First-principles data

HSE06@PBE run on BN (P63/mmc), (0001) biaxial strain, ε = +1% finished: calculated minimum direct band gap = 4.839 eV [measured: BN (hexagonal (layered), P63/mmc): smallest direct gap = 6.42 eV (film, 300 K, photocurrent excitation spectroscopy)]
B3PW91 run on ordered BaSe0.5S0.5 (P4/mmm), (001) biaxial strain, ε = +3.6% finished: calculated minimum direct band gap = 3.388 eV